First-principles data

| formula | symmetry | case | measured | method | remark | result |
|---|---|---|---|---|---|---|
| Cu2InAlO4 | P-3m1 | - | - | PBE | doubtful | mean electronic relative permittivity 5.426; long-wavelength refractive index (mean over directions) 2.329 |
| GeSi₃O₈ | C2/m | at 4 GPa | - | PBEsol | - | volume 8.1 Å³ per atom |
| FeAsO4 | Cmcm | - | FeAsO4 (P21/c): volume 12.36 Å³/atom (diffraction) | PET-OMat-S (machine-learned potential) | - | volume 12.2 Å³ per atom |
| Sc3In2N5 | R-3m | +0.75% biaxial strain in the (0001) plane | - | PBE | - | strain normal to the (0001) plane -0.373 % |
| CoSi2 | Cmce | - | - | PW91 | - | calculated band gap 0.00 eV |
| Cd₆TeS₃Se₂ | Cm | +0.5% biaxial strain in the (001) plane | - | r²SCAN | - | volume 28.1 Å³ per atom |
| Ga₄As₃P | Pmm2 | - | GaP0.25As0.75 (alloy, F-43m): electron mass 0.15 m_e (5.7e+18 carriers per cm³, 300 K, n-type, reflectivity and Faraday rotation) | PBEsol | - | mean electron effective mass 0.05 electron masses |
| ZnMgO₂ | R3̄m | R-3m order with 38% unlike pairs | - | rigid-ion Morse (force field) | - | volume 9.3 Å³ per atom |